Computed values

| crystal | space group | system | method | result | measured |
|---|---|---|---|---|---|
| MgZnO2 | Pm | -1% biaxial strain in the (010) plane | HSE06@PBE | calculated lowest direct bandgap 3.574 eV | MgZnO2 (alloy, P63mc): band gap 4.5 eV (film) |
| As2STe2 | Cm | - | r²SCAN+D3(BJ) | heat of formation 0.00 eV/atom | - |